Computed values

| crystal | symmetry | case | method | volume [Å³ per atom] | experiment |
|---|---|---|---|---|---|
| Mo$_2$Ta$_5$ | I4/mmm, no. 139 | - | optB86b-vdW | 17.1 | - |
| AgIn$_4$LaMg | P4/mmm, no. 123 | - | r2SCAN meta-GGA | 25.4 | - |
| silicon phosphide | C2/m, no. 12 | +3% uniaxial strain parallel to [010] | HSE06+D3(BJ) | 19.2 | unstrained SiP (Cmc21): volume 20.64 Å³/atom (293 K, diffraction) |
| CuGe$_2$NiY | I$\bar{4}$m2, no. 119 | - | DFT (PBEsol) | 15.9 | - |
| Pb$_3$S$_2$Se | Immm, no. 71 | - | rVV10 | 28.4 | - |
| ZnPdCu2 | P4/mmm | - | SOGGA | 12.5 | - |
| Sn2GeSi5 | Pm | - | HISS | 23.4 | - |
| CdNbNi$_6$ | P4/mmm, no. 123 | - | r2SCAN+rVV10 | 12.1 | - |